DFT results

r²SCAN predicts that Ga$_2$B$_2$P$_3$Sb (R3m) (remark: doubtful) has a κ$_L$,c(300 K) of 22.24 W/mK.

r²SCAN predicts that Ga$_2$Al$_2$AsBi$_3$ (P3m1) (remark: doubtful; metallic, and in good metals electrons carry most of the heat; the lattice part leaves out scattering by electrons, so may be too high) has a κ$_L$,c(300 K) of 7.784 W/mK.

PBEsol gives In3Al2As3Sb2 (R3m) (remark: doubtful) a κ$_L$,c(300 K) of 4.782 W/mK.

Experiment gives MoTe2 (P63/mmc) a thermal conductivity of 2.5 W/(m K) (single crystal, along c, 300 K, TDTR). r2SCAN+rVV10 predicts that α-molybdenum ditelluride (remark: doubtful: two programs disagree under rev-vdW-DF2) has a κ$_L$,c(300 K) of 2.475 W/mK.

PBEsol predicts that In$_2$Ga$_2$AlSb$_5$ (R3m) (remark: doubtful: two programs disagree under PBEsol) has a κ$_L$,c(300 K) of 8.062 W/mK.

PBEsol gives delafossite copper gallium oxide (remark: doubtful) a κ$_L$,c(300 K) of 43.90 W/mK.

PBEsol gives AlBN$_2$ (P-4m2) (+1.5% (110) biaxial strain) (remark: doubtful: two programs disagree under PBEsol) a κ$_L$,c(300 K) of 89.52 W/mK.

In experiments on SrZrO3 (Pnma), the thermal conductivity is 0.0226 W/(cm K) (ceramic, 298.2 K, 88% dense). PBEsol predicts that SrZrO3 (R-3) (remark: doubtful: two programs disagree under PBEsol) has a κ$_L$,c(300 K) of 5.810 W/mK.

PBEsol gives Cd4S3Se (R3m) (remark: doubtful) a κ$_L$,c(300 K) of 7.156 W/mK.

PBEsol predicts that Ga$_6$PAs$_5$ (P-4m2) (remark: doubtful) has a κ$_L$,c(300 K) of 21.70 W/mK.

PBEsol predicts that Mg3BN3 (P4/mmm) (remark: doubtful: two programs disagree under PBEsol) has a κ$_L$,c(300 K) of 11.89 W/mK.

r²SCAN predicts that PbMgSSe (R3m) (remark: doubtful) has a κ$_L$,c(300 K) of 1.426 W/mK.